Simulation summary

compound & symmetry & system & functional & remark & result & observed \\
\hline
NaYTe4O10 & P42/nbc & - & PBE0 & - & calculated Eg (direct) 5.28 eV & - \\
covellite cupric sulfide & - & - & BEEF-vdW & the same as without the splitting, since it is a metal in BEEF-vdW & highest Γ-point phonon frequency including LO-TO splitting 431 1/cm & - \\
Nd3Ga3Ge2O10S3 & P-62c & - & B3LYP & - & volume 16 Å3/atom & - \\
rhenium tetraboride & #194 & - & MS2 & - & bulk modulus B0 330 GPa & - \\
lawrencite (FeCl2) & R-3m & - & BEEF-vdW & - & local spin moment on Fe 3.53 μ_B & ordered moment = 4.4 μB (hexagonal, for Fe, neutron diffraction) \\
zincblende aluminum arsenide & #216 & - & OFR2 & - & volume 23 Å3/atom & volume = 22.67 Å³/atom (diffraction) \\
natalyite (NaVSi2O6) & - & - & r2SCANh & - & calculated Eg (direct) 2.53 eV & - \\
double perovskite Cs2TlAgBr6 & - & - & revPBE+D3 & - & enthalpy of formation -1.0 eV atom⁻¹ & - \\
iridium(IV) sulfide & #62 & - & HSEsol & - & volume 16 Å3/atom & volume = 16.54 Å³/atom (diffraction) \\
Cr2GaC & P63/mmc & - & DFT (PBE) & in its own antiferromagnetic order & total magnetic moment per atom 0.0 μB/atom & - \\
penroseite (nickel diselenide) & - & - & rev-vdW-DF2 & - & total magnetic moment per atom 0.0 μB/atom & - \\
YVO4 & I41/amd & - & PET-MAD, harmonic, on a structure that the potential relaxed and DFT didn't & without LO-TO splitting & maximum zone-center phonon frequency (no LO-TO splitting) 882 1/cm & highest zone-centre phonon = 891.1 cm⁻¹ (Raman) \\
orthorhombic zinc monoantimonide & #61 & - & B3LYP & - & ΘD 248 K & Debye temperature = 248 K (orthorhombic ZnSb, single crystal, calorimetric, heat capacity) \\
CaFe4Sb12 & #204 & - & PBE+D3 & - & lattice parameter along the a axis 9.078 Å & a = 9.156 Å (powder X-ray diffraction) \\
CaAl2Si2O7(OH)2·H2O & Cmcm & - & r2SCAN0 & - & calculated Eg (direct) 8.52 eV & - \\
zirconium silicon sulfide & #129 & - & rev-vdW-DF2 & without LO-TO splitting & maximum zone-center phonon frequency (no LO-TO splitting) 342 1/cm & highest zone-centre phonon = 347 cm⁻¹ (tetragonal PbFCl-type, single crystal, 300 K, Raman spectroscopy) \\
rock-salt RbBr & Fm-3m & - & PBE+D3 & - & bulk modulus B0 14 GPa & bulk modulus = 13.4 GPa (single crystal, 300 K, derived from single-crystal elastic constants) \\
bismuth oxyselenide & #139 & - & r2SCANh & - & optical permittivity ε_opt 10.3 & electronic permittivity = 13.3 (single crystal, in the basal plane, infrared reflectivity fit) \\
Be3Al2Si6O18 & P6/mcc & - & LAK & - & lattice parameter along the a axis 9.228 Å; cell length c 9.194 Å & a = 9.21, c = 9.17 Å (beryl) \\
chalcopyrite zinc germanium arsenide & - & - & DFT (PBE) & - & rigidity modulus μ of the isotropic aggregate 37.2 GPa; Young's modulus of a randomly oriented polycrystal 92.4 GPa; polycrystalline Poisson's ratio ν 0.241; second-order elastic constant C11 93.6 GPa; second-order elastic constant C12 41.9 GPa; second-order elastic constant C13 42.6 GPa & - \\
Ba2ZnSi2O7 & #15 & - & RPBE & - & static relative permittivity 12 & static permittivity = 7 (polycrystal, microwave measurement) \\
cadmium silicon phosphide chalcopyrite & - & - & hybrid DFT (HSE06) & - & ΘD 397 K & Debye temperature = 282 K (chalcopyrite) \\
Ta4AlC3 MAX phase & - & - & HSE06+D3 & - & bulk modulus B0 273 GPa & bulk modulus = 260 GPa \\
PrLuSe3 & #63 & lattice parameters and atomic positions from r2SCAN+rVV10 & HISS & 4f levels left out & calculated Eg (direct) 1.90 eV & - \\
A15 niobium stannide & #223 & - & HSE06, corrected for spin-orbit coupling & - & enthalpy of formation -0.3 eV atom⁻¹ & NbSn0.3333 (alloy, Pm-3n): formation enthalpy = -21.59 kJ/mol (298 K, Knudsen effusion mass spectrometry at high temperature) \\
CsPbI2Br & #62 & lattice parameters and atomic positions from r2SCAN+rVV10 & PBE0 & - & calculated Eg 3.0 eV & - \\
rocksalt tin monotelluride & #225 & lattice parameters and atomic positions from r2SCAN+rVV10 & TASK & - & calculated Eg (direct) 0.45 eV & band gap = 0.18 eV (rock salt) \\
thallous oxide & #166 & - & optB86b-vdW & - & enthalpy of formation -0.6 eV atom⁻¹ & formation enthalpy = -167 kJ/mol (298 K, Kubaschewski thermochemical tables) \\
rhombohedral B4C & R-3m & - & vdW-DF2 & - & enthalpy of formation -0.1 eV atom⁻¹ & formation enthalpy = -71 kJ/mol, or -0.147 eV/atom (298 K) \\
tetragonal barium acetylide & - & - & vdW-DF-cx & - & calculated Eg (direct) 2.22 eV & - \\
rocksalt lithium bromide & - & - & r2SCAN0 & - & highest Γ-point phonon frequency including LO-TO splitting 340 1/cm; νLO(Γ) 340 1/cm & zone-centre LO phonon = 325 cm⁻¹ (NaCl type, infrared reflectivity oscillator fit) \\
α-cobalt diiodide & - & - & DFT (PBE) & - & lattice parameter along the a axis 3.889 Å; cell length c 7.382 Å & a = 3.96 Å \\